Computed values

At the PBEsol level, orthorhombic palladium nickel germanide Pd5NiGe3 (Amm2) (+1.2% uniaxial strain along [010]) shows an electronic DOS in a window of about ±0.2 eV centered on the Fermi energy of 0.234 states/eV per atom, a strain energy per atom of 0.862 meV atom⁻¹ and an applied uniaxial stress (σ > 0 for tension) of 1.510 GPa.

According to GFN1-xTB (tight binding), 2H-Si0.5Ge0.5 (at 2 GPa) has an atomic volume of 22.6 Å^3/atom.

According to PBEsol, rhombohedral ordered CdSe0.5Te0.5 (R3m) (-1.5% biaxial strain in the (0001) plane) has an atomic volume of 30.6 Å^3/atom.

At the r²SCAN level, tetragonal CdSnSeTe (P4/mmm) shows a theoretical bandgap of 0.00 eV.

At the PBE+D3(BJ) level, monoclinic vanadium platinum telluride VPtTe4 (C2/m) shows a net magnetization of 0.25 μB/atom.

At the r²SCAN level, tetragonal ordered Ba0.5Sr0.5O (P4/mmm) shows a theoretical min. direct gap of 2.620 eV.

At the PBE level, tetragonal potassium scandium niobium oxide KScNb2O6 (P4/mmm) shows an E_form of -2.49 eV/atom.

According to PET-OMat-S (machine-learned potential), Pb4HgSnS6 (P-3m1) has an E_form of -0.42 eV/atom.

At the r²SCAN+rVV10 level, trigonal ordered Ge1.5Si0.5C (P3m1) (at 1 GPa) shows an electronic DOS in a window of about ±0.2 eV centered on the Fermi energy of 0.265 states/eV per atom.

According to PBEsol, monoclinic indium mercury oxide In3Hg5O4 (Cm) has an E_form of -0.27 eV/atom.

According to SevenNet-l3i5 (machine-learned potential), Al3Mo2 (Fmmm) has an E_form of -0.04 eV/atom.

At the MACE-MPA-0 (machine-learned potential) level, hexagonal nickel molybdenum silicide Ni6MoSi6 (P6/mmm) shows a frequency of the lowest Γ-point optical mode (negative values denote imaginary frequencies) of -53.82 cm^-1.

According to PBEsol, orthorhombic BTO (+1% biaxial strain in the (100) plane) has a frequency of the lowest Γ-point optical mode (negative values denote imaginary frequencies) of 103.6 cm^-1, a mean clamped-ion dielectric constant of 5.838 and a n_avg (long-wavelength limit, mean over directions) of 2.416. Measurements on unstrained BaTiO3 (orthorhombic, Amm2) find a refractive index of 2.395 (at 589 nm, least principal value). Measurements on unstrained BaTiO3 (tetragonal perovskite, P4mm) find an electronic permittivity of 5.3 (single crystal, ellipsometry).

According to LDA, Gd2RuMnO6 (Fm-3m) (remark: doubtful) has an electronic DOS in a window of about ±0.2 eV centered on the Fermi energy of 0.680 states/eV per atom and a spin polarisation in the vicinity of the Fermi level of -55.91 %.

According to PET-OMat-S (machine-learned potential), orthorhombic niobium molybdenum oxide NbMoO5 (Amm2) (+1% biaxial strain in the (010) plane) has a strain energy per atom of 3.206 meV atom⁻¹ and an avg. in-plane stress (+ = tension) of 3.609 GPa.

At the PET-OMat-S (machine-learned potential) level, rhombohedral Sn2C3Si3 (R3m) shows a frequency of the lowest Γ-point optical mode (negative values denote imaginary frequencies) of -298.2 cm^-1.

According to LDA, zinc-blende iron mononitride has an electronic DOS in a window of about ±0.2 eV centered on the Fermi energy of 0.659 states/eV per atom and a ⟨vF⟩ of 3.668 10⁵ m/s.

At the PBEsol level, half-Heusler ScNiBi (F-43m) shows a Poisson's ratio (Hill) of 0.252, an isotropic aggregate VP of 4.518 km s⁻¹, a vt (polycrystal) of 2.600 km s⁻¹ and a Debye temperature from elastic constants of 319.1 K.

At the WC level, trigonal Al3P2As (P3m1) shows a theoretical min. direct gap of 2.343 eV.

At the HSE06@PBE level, trigonal yttrium gallium aluminum nitride YGa2Al3N6 (P3m1) (+1% biaxial strain in the (11-20) plane) shows a theoretical bandgap of 3.18 eV.

At the PW91 level, orthorhombic cadmium(II) chloride (Pnnm) shows an atomic volume of 26.0 Å^3/atom. Experiment gives CdCl2 (R-3m) a volume of 24.94 Å³/atom (diffraction).

According to PBE+U, monoclinic potassium chromium oxide K2Cr8O17 (C2/m) has a net magnetization of 0.59 μB/atom.

According to PET-MAD-S 1.6 (machine-learned potential), In6SbBi (P-6m2) has an atomic volume of 30.3 Å^3/atom.

According to PBE, tetragonal Y-Mn-Ni compound YMn8Ni4 (I4/mmm) has an atomic volume of 13.3 Å^3/atom.